Simulation summary

Formula; Space group; Case; experimental value; Method; Result
TaPd; No. 129; +1.6% uniaxial strain along [100]; -; SevenNet-0 (machine-learned potential); lowest zone-centre optic mode frequency (negative when imaginary) 85.80 cm^-1
Mo3Au2; No. 139; -; -; optB86b-vdW; formation energy from the elements 0.17 eV atom⁻¹
Ba2Ir2RhAuB4; No. 21; -; -; PET-OMat-S (machine-learned potential); lowest zone-centre optic mode frequency (negative when imaginary) 67.00 cm^-1
Mg2Cu; No. 194; -; -; AM05; electronic density of states near the Fermi level (within about 0.2 eV) 0.302 states/eV per atom
chalcopyrite zinc germanium diphosphide; -; +1.2% biaxial strain in the (001) plane; ZnGeP2 (I-42d): hole mobility = 20 cm²/(V s) (1e+11 carriers per cm³, 298 K); PBEsol on HSE06 bands+SOC; "300 K electron mobility averaged over x, y and z 228.6 cm2/V·s; average in-plane electron mobility at 300 K (strain plane) 215.9 cm2/V·s; mobility of electrons along the normal to the strained plane at T = 300 K 253.9 cm2/V·s; hole mobility at 300 K averaged over x, y and z 807.4 cm2/V·s; 300 K average hole mobility in the plane of the applied strain 661.2 cm2/V·s; mobility of holes along the normal to the strained plane at T = 300 K 1100 cm2/V·s"
Ba3BeN2S; No. 123; -; -; MACE-MPA-0 (machine-learned potential); formation energy from the elements -0.94 eV atom⁻¹
TlPd5As; No. 123; -; -; HSEsol; calculated electronic band gap 0.00 eV
spinel Sc2MgSe4; Fd-3m; -; band gap = 2.3 eV (powder, optical absorption); HSE06; calculated electronic band gap 2.05 eV
TiTaAlN; No. 187; -; -; MS-B86bl; formation energy from the elements -0.88 eV atom⁻¹
Al3B4N7; No. 160; at 2.5 GPa; -; r2SCAN; ΔV/V_0 -0.898 %
W3VN4; No. 156; -; -; vdW-DF2; "electronic density of states near the Fermi level (within about 0.2 eV) 0.691 states/eV per atom; spin polarisation near the Fermi level 10.44 %; largest atomic spin magnetic moment 0.463 μ_B"
LiVSe3; No. 8; -; -; r2SCAN; average volume per atom 25.8 Å^3/atom
V4C3; No. 65; -; -; r2SCAN+SOC; average volume per atom 9.9 Å^3/atom
BaYTe2; R-3m; -; -; MACE-MPA-0 (machine-learned potential); K_0 45 GPa
palladium diantimonide (PdSb2); No. 58; -; -; LDA; lowest zone-centre optic mode frequency (negative when imaginary) 70.51 cm^-1
K2I2BrCl; P1; -; -; PET-MAD-S 1.6 (machine-learned potential); average volume per atom 39.5 Å^3/atom